DFT results

Task: estimate the r²SCAN+rVV10 result for tetragonal Mg2TeS (space group I-42d, tetragonal).
Answer: bulk modulus 49 GPa

As measured, BP (cubic zinc-blende, F-43m) has a bulk modulus of 179 GPa (single crystal, 300 K, single-crystal synchrotron XRD in diamond anvil cell).
Task: estimate the r²SCAN+rVV10 result for rhombohedral BP (space group R3m, rhombohedral).
Answer: bulk modulus 172 GPa

Q: What does r2SCAN give for tetragonal CsNi2P2 (space group I4/mmm, tetragonal)?
A: The bulk modulus is 47 GPa.

Task: estimate the r²SCAN+rVV10 result for triclinic NaZn2(HPO4)(PO4) (space group P-1, triclinic).
Answer: bulk modulus 49 GPa

Q: What does r2SCAN give for triclinic Li2TiS3 (space group P-1, triclinic)?
A: The bulk modulus is 53 GPa.

Q: What does r²SCAN+rVV10 give for triclinic RhTa13O34 (space group P1, triclinic)?
A: The bulk modulus is 164 GPa.

Task: estimate the r2SCAN result for hexagonal TaNbC2 (space group P63/mmc, hexagonal).
Answer: bulk modulus 324 GPa

Q: What does r2SCAN give for sulvanite-type Cu3VTe4 (space group P-43m, cubic)?
A: The bulk modulus is 34 GPa.